According to r2SCAN, CeMg3 [Fm-3m] has a bulk modulus of 37 GPa.
According to r2SCAN, Hf3Ga2Al4 [C2/m] has a field gradient Vzz (Ga) of 6.43 ×10²¹ V/m², a field gradient's asymmetry (Ga) of 0.16, a quadrupole coupling size (Ga) of 26.6 MHz and a highest NQR line (Ga) of 13.3 MHz.
At the HSE06 level, Br6 Cr1 Rb3 [R-3c] shows a calculated band gap of 3.1 eV.
At the r2SCAN level, Al4 Au3 Ge1 La2 [P-4m2] shows a volume of 21 Å³/atom.
According to r2SCAN, In1 Rh2 [Pnma] has a unscreened plasma energy of free electrons of 3.36 eV, a least unscreened plasma energy over polarisations of 3.01 eV, a plasmonic quality −ε1/ε2 at 633 nm of 0.54, a sunlight absorbed by an opaque piece of 33 %, a daylight through a 10 nm film of 21 % and a width of hyperbolic range of 0.00 eV.
At the HSE06 level, BGGSe (BaGa2GeSe6) [C2/c] shows a calculated band gap of 2.3 eV. Experiment gives BaGa2GeSe6 (alloy, R3) a band gap of 2.22 eV.
At the r²SCAN+rVV10 level, C12H16N2O5S [P-1] shows an electrons per atom (filled shells, C 2p) of 2.8, a band centre from the valence band top (filled shells, C 2p) of -4.38 eV, an electrons per atom (filled shells, H 1s) of 0.6, a band centre from the valence band top (filled shells, H 1s) of -5.15 eV, an electrons per atom (filled shells, O 2p) of 4.8 and a band centre from the valence band top (filled shells, O 2p) of -3.05 eV.
At the r2SCAN level, La4CoPt [C2/c] shows a mean Bader charge (La) of 1.03 e, a mean Bader charge (Co) of -1.80 e and a mean Bader charge (Pt) of -2.33 e.
According to r2SCAN, Ge8 Mn1 Y4 [Pmm2] has a mean Bader charge (Y) of 1.65 e, a mean Bader charge (Mn) of 0.17 e and a mean Bader charge (Ge) of -0.85 e.
According to r2SCAN, CaPt3Si2 [C2/m] has a plasma frequency of 3.25 eV, a rms Fermi velocity of 4.44 ×10⁵ m/s, a resistivity times mean free path of 22.3 ×10⁻¹⁶ Ω m², a lowest plasma frequency of 2.03 eV, a highest plasma frequency of 3.95 eV and a resistivity times mean free path along best axis of 15.2 ×10⁻¹⁶ Ω m².
At the r2SCAN level, Fe4RhPd4 [I4/mmm] shows a resistivity times mean free path along worst axis of 13.3 ×10⁻¹⁶ Ω m² and a spin polarisation of current of 76 %.
According to r²SCAN+rVV10 shifted to the HSE06 gap, vanadium oxyphosphate (VO(PO4)) [P4/nmm] has a refractive index at 589 nm (across c) of 2.16 and a refractive index at 589 nm (along c) of 2.05.
According to r2SCAN, Cu4 In2 Mn1 Ti1 [P4/mmm] has a net magnetic moment of 0.5 μB/atom.
According to r²SCAN+U shifted to the HSE06 gap, yttrium orthoferrite (YFeO3) [C2/m] has a refractive index at long wavelengths of 2.05, an electronic permittivity of 4.21, a refractive index at 589 nm of 2.12, a birefringence at long wavelengths of 0.036, a birefringence at 589 nm of 0.051 and a Abbe number of 20. Experimentally, YFeO3 (Pnma) has a size of the birefringence of 0.034 (single crystal, n_a - n_b, light along c, wavelengths 1100-1800 nm; later compensator data somewhat smaller, polarization rotation spectrum).
At the r2SCAN level, Ag1 Ga1 La2 S5 [Cmc21] shows a field gradient Vzz (Ag) of 2.29 ×10²¹ V/m², a field gradient's asymmetry (Ag) of 0.55, a field gradient Vzz (Ga) of -1.19 ×10²¹ V/m², a field gradient's asymmetry (Ga) of 0.41, a quadrupole coupling size (Ga) of 4.90 MHz and a highest NQR line (Ga) of 2.52 MHz.
According to r2SCAN, Cu3 O14 P4 Zn1 [P21/c] has a formation energy of -1.9 eV/atom.
At the r²SCAN+rVV10 level, Ba2 S4 Ti1 [I4/mmm] shows a mean Bader charge (Ba) of 1.50 e, a mean Bader charge (Ti) of 1.88 e and a mean Bader charge (S) of -1.22 e.
According to HSE06, Ce1 O5 Te1 [C2/c] has a calculated least direct gap of 3.10 eV, a calculated band gap with spin-orbit coupling of 2.94 eV and a calculated least direct gap with spin-orbit coupling of 3.00 eV.
According to r²SCAN+U, Fe3 Ge2 O8 [P21/c] has a formation energy of -1.8 eV/atom.
At the r2SCAN level, Ru1 Si2 Y5 [Pbam] shows a nearest neighbours (Y–Ru) of 2.66 Å and a nearest neighbours (Y–Si) of 3.00 Å.
According to r2SCAN, Mg3 Pd1 Pt2 Sc3 [P-62m] has a unscreened plasma energy of free electrons of 3.25 eV, a least unscreened plasma energy over polarisations of 2.65 eV, a lowest plasmon of 10.81 eV, a plasmonic quality −ε1/ε2 at 633 nm of 0.50, a sunlight absorbed by an opaque piece of 36 % and a daylight through a 10 nm film of 31 %.
At the r2SCAN level, ZrCu7Al5 [Imm2] shows a permittivity at 633 nm (ε1) of -3.4 and a permittivity at 633 nm (ε2) of 21.
At the r2SCAN level, Ba2 F8 Pb1 [Cm] shows an elastic constant (C11) of 97.4 GPa, an elastic constant (C12) of 48.4 GPa, an elastic constant (C13) of 44.5 GPa, an elastic constant (C22) of 38.8 GPa, an elastic constant (C23) of 39.7 GPa and an elastic constant (C33) of 125 GPa.
At the r2SCAN level, Ca2Pd5Zn5 [Pmmm] shows a width of hyperbolic range of 0.00 eV and a mean interband ε2 from 800 to 2500 nm of 38.